Formula & Space group & System & Theory & V/N [Å^3/atom] & experiment \\
\hline
Mg4As2Te & P-6m2 & - & GGA-PBEsol & 29 & - \\
CrMoCN & P-6m2, No. 187 & under an applied pressure of 4 GPa & PET-MAD-S 1.6 (machine-learned potential) & 9 & - \\
ZrNbN$_{2}$ & I4$_{1}$/amd, No. 141 & biaxially strained by +3% in the (001) plane & PET-OMAD-S (machine-learned potential) & 12 & - \\
Ga2PSb & R3m & +1% biaxial strain in the (0001) plane & GGA-PBE & 26 & - \\
KNCO & R3m & - & SCAN & 19 & - \\
SrPbZr$_{2}$O$_{6}$ & I-42m, No. 121 & biaxially strained by -1.5% in the (001) plane & GGA-PBEsol & 14 & - \\
Mg$_{4}$SnSiO$_{8}$ & F-43m, No. 216 & - & PBE+D3(BJ) & 10 & - \\
NbMoN2 & P-3m1 & - & GGA-PBEsol & 10 & - \\
LiIn & Fd-3m & - & GGA-PBEsol & 19 & volume = 19.53 Å³/atom (diffraction) \\
BaIrO3 & Pm-3m & - & GGA-PBEsol & 13 & volume = 13.79 Å³/atom (diffraction) \\
TiWO$_{5}$ & Pmn2$_{1}$, No. 31 & biaxially strained by -0.5% in the (010) plane & GGA-PBE & 13 & - \\
Hf$_{3}$Zr$_{3}$Ti$_{2}$O$_{16}$ & C2, No. 5 & biaxially strained by +1% in the (010) plane & GGA-PBE & 11 & - \\
TaPtGe & P4/nmm, No. 129 & - & GGA-PBEsol & 17 & - \\
Pb$_{2}$TiSnO$_{6}$ & I4mm, No. 107 & biaxially strained by +1% in the (001) plane & MACE-MPA-0 (machine-learned potential) & 15 & - \\
C15 ZrZn2 & Fd-3m & at 2 GPa & DFT-LDA & 15 & ZrZn2 (Fd-3m) at ambient pressure: volume = 16.86 Å³/atom (diffraction) \\
BiSbSe$_{2}$Te & P2/m, No. 10 & - & r²SCAN+D3(BJ) & 30 & - \\